DFT results

crystal  space group  case  experimental value  method  remark  result
Sr2CrReO6  Fm-3m  -  -  GGA-PBEsol  doubtful  volume per atom 11.5 Å³ per atom
In<sub>2</sub>Ga<sub>3</sub>AsN<sub>4</sub>  P1, no. 1  ε_[001] = +1.6%, uniaxial  -  HSE06@PBE  -  calculated lowest direct bandgap 1.106 eV
MgSnC2N4  C2/m  -  -  PET-OMAD-S (machine-learned potential)  -  volume per atom 13.2 Å³ per atom
TiSSe  -  sheet, -2.4% in-plane uniaxial strain perpendicular to the shortest lattice vector  -  GGA-PBEsol  -  length of lattice vector a 3.420 Å; lattice constant b 5.774 Å; average nearest-neighbour interatomic distance 2.427 Å; thickness between the outermost atoms 3.183 Å; minimum first-shell coordination distance d<sub>min</sub> of Ti 2.382 Å; maximum first-shell Ti–neighbour separation r<sub>max</sub> 2.551 Å
rock-salt TiN  Fm-3m  +1.5% biaxial strain in the (001) plane, other dimensions held  -  GGA-PBE  -  electronic density of states near the Fermi level (within about 0.2 eV) 0.448 states/eV per atom; Fermi-surface average of v<sub>F</sub> 6.712 10⁵ m/s; elastic strain energy 8.548 meV/atom; direction-averaged in-plane stress σ<sub>ip</sub> (positive for tension) 9.515 GPa
Ti<sub>3</sub>NiSi<sub>4</sub>  Pm, no. 6  ε_[010] = +1%, uniaxial  -  r²SCAN  -  electronic density of states near the Fermi level (within about 0.2 eV) 0.516 states/eV per atom
ilmenite-type zinc tin trioxide  -  -  -  PET-OMat-S (machine-learned potential)  -  volume per atom 11.9 Å³ per atom
ordered Ge<sub>0.5</sub>Si<sub>0.5</sub>O<sub>2</sub>  Cmmm, no. 65  under biaxial strain of -1% in the (001) plane  -  rigid-ion Morse (force field)  -  elastic strain energy 2.715 meV/atom; direction-averaged in-plane stress σ<sub>ip</sub> (positive for tension) -5.035 GPa
VMoSe<sub>3</sub>S  P3m1, no. 156  pressurized to 3 GPa  -  HSE  -  net magnetization 0.17 μB per atom
PtCu2Al  R-3m  -  -  PET-OMat-S (machine-learned potential)  -  compression modulus 162 GPa
LaTaO4  Cmmm  -  LaTaO4 (Cmc21): volume 13.61 Å³/atom (diffraction)  optB88-vdW  -  volume per atom 15.0 Å³ per atom
CaGeCS  Pmm2, no. 25  -  -  PET-MAD-S 1.6 (machine-learned potential)  -  volume per atom 19.7 Å³ per atom